Simulation summary

| crystal | symmetry | system | functional | remark | result | observed |
|---|---|---|---|---|---|---|
| monoclinic Co-Ag-Ni compound Co$_{2}$AgNi$_{5}$ | P2 | +1.5% isotropic strain within the (001) plane | PET-OMat-S (machine-learned potential) | - | energy relative to the unstrained cell 5.512 meV/atom; mean in-plane stress, positive in tension 4.870 GPa | - |
| 2H β-CuCNS | - | - | hybrid DFT (HSE06) | - | calculated smallest direct gap 3.555 eV; hole mass (harmonic mean over directions) 0.757 m_e | CuCNS (rhombohedral beta-CuCNS, R3m): smallest direct gap 3.84 eV (film, UV-vis absorption) |
| tetragonal lead cadmium sulfide PbCdS$_{2}$ | I$\bar{4}$2d | in the unit cell of PbZnS$_{2}$ | hybrid DFT (HSE06) | - | calculated smallest direct gap 2.386 eV; hole mass (harmonic mean over directions) 0.562 m_e | - |
| Sn2Si4C3Ge3 | Pmm2 | - | DFT (LDA) | - | density of states within about 0.4 eV of the Fermi level 0.061 states/eV per atom | - |
| orthorhombic InAl$_{3}$PAs$_{3}$ | Pmm2 | under uniaxial strain of -2.4% in the [001] direction | DD-RSH-CAM | - | calculated band gap 1.99 eV | - |
| rhombohedral Ta-V-W compound Ta$_{2}$V$_{3}$W | R$\bar{3}$m | +2% isotropic strain within the (11$\bar{2}$0) plane | hybrid DFT (HSE06) | - | calculated band gap 0.00 eV | - |
| orthorhombic Ge$_{2}$H$_{6}$O$_{2}$S | Cmcm | - | HSE06+D3 | - | calculated band gap 4.23 eV | - |
| tetragonal scheelite lutetium niobate | - | - | r2SCAN+D3(BJ) | - | hole mass (harmonic mean over directions) 2.026 m_e | - |
| cesium sodium scandium chloride double perovskite | - | -2% isotropic strain within the (001) plane | mBEEF | doubtful: the result may have an error that comes from the set-up or the analysis | mean electron mass 3.74 m_e | - |
| rhombohedral cesium technetium fluoride CsTcF$_{6}$ | R$\bar{3}$m | -3% isotropic strain within the (0001) plane | DFT (r2SCAN) | - | energy relative to the unstrained cell 3.314 meV/atom; mean in-plane stress, positive in tension -0.915 GPa | - |
| hexagonal Ni-Ru compound NiRu$_{7}$ | P$\bar{6}$m2 | -1.5% isotropic strain within the (10$\bar{1}$0) plane | DFT (r2SCAN) | - | volume 13.0 Å³/atom | - |
| tetragonal Ru-Co-Ni-Al compound Ru$_{2}$CoNiAl$_{4}$ | P4/mmm | - | DFT (LDA) | - | density of states within about 0.2 eV of the Fermi level 0.503 states/eV per atom | - |
| monoclinic Mn-Cd compound Mn$_{3}$Cd$_{11}$ | C2/m | - | DFT-PBEsol | - | density of states within about 0.4 eV of the Fermi level 0.575 states/eV per atom; spin polarisation near the Fermi level -49.73 %; largest spin moment on one atom 3.629 μB | - |
| tetragonal Rb-Zn-Bi compound RbZnBi | P4/nmm | - | PET-MAD-S 1.6 (machine-learned potential) | - | energy of formation -0.36 eV/atom | - |
| antiperovskite Cu4N | Pm-3m | - | DFT-PBEsol | - | lowest optical phonon at the zone centre (negative if imaginary) 80.67 cm⁻¹ | - |
| tetragonal Ta-Mn-Ni compound TaMnNi$_{2}$ | P4/mmm | - | MS1 | - | density of states within about 0.2 eV of the Fermi level 0.337 states/eV per atom; mean Fermi velocity 3.883 10⁵ m/s; spin polarisation near the Fermi level -69.56 %; largest spin moment on one atom 2.092 μB | - |